DFT (r2SCAN) predicts that SrNiF6 (space group R-3) has a shear modulus of 32 GPa and a Young's modulus of 80 GPa.
DFT (r2SCAN) predicts that ZnAl2SiO6 (space group Cmcm) has an energy above competing phases of 42 meV/atom and a cohesive energy of 5.93 eV/atom.
r²SCAN+rVV10 predicts that ScAl4Bi4 (space group Pm) has a density of 7.28 g/cm³, an energy above competing phases of 78 meV/atom, a cohesive energy of 3.40 eV/atom and a states at Fermi level of 0.33 per eV per atom.
r²SCAN+U+rVV10 gives Sn2VO6 (space group Pmn21) a density of 6.30 g/cm³ and an energy above competing phases of 23 meV/atom.
r²SCAN+U gives BaFeSi4O10 (space group P4/ncc) a volume of 14.4 Å³ per atom. As measured, it has a volume of 14.19 Å³/atom (diffraction).
r²SCAN+U predicts that CuAl2O4 (space group Imma) has a bulk modulus of 218 GPa.
hybrid DFT (HSE06) gives Be3(BO3)(CO3)(OH) (space group P21) a calculated least direct gap of 7.11 eV, a density of 1.91 g/cm³ and an energy above competing phases of 22 meV/atom.
DFT (r2SCAN) predicts that Cu12GeV4S16 (space group R3m) (remark: the magnetic order is undecided) has a net moment of 0.06 μB per atom.
PBEsol+DMFT at 600 K predicts that MgFeV4O12 (space group P2/m) (double counting: following, bands: pbesol, kelvin: 600) has a magnetic ions' share of the states at the poorer edge of the gap by DMFT, taken as 0 if there is no gap or a wide band sets it of 4 %.
r²SCAN+rVV10 predicts that Sb2Po2Te (space group R-3m) has a density of 7.68 g/cm³, an energy above competing phases of -17 meV/atom, a cohesive energy of 2.67 eV/atom and a states at Fermi level of 0.01 per eV per atom.
DFT-PBEsol gives Ta3Mn3C (space group Fd-3m) a shear modulus of 150 GPa and a Young's modulus of 379 GPa.
DFT (r2SCAN) gives CsHgF2 (space group I-4m2) a volume of 27.1 Å³ per atom.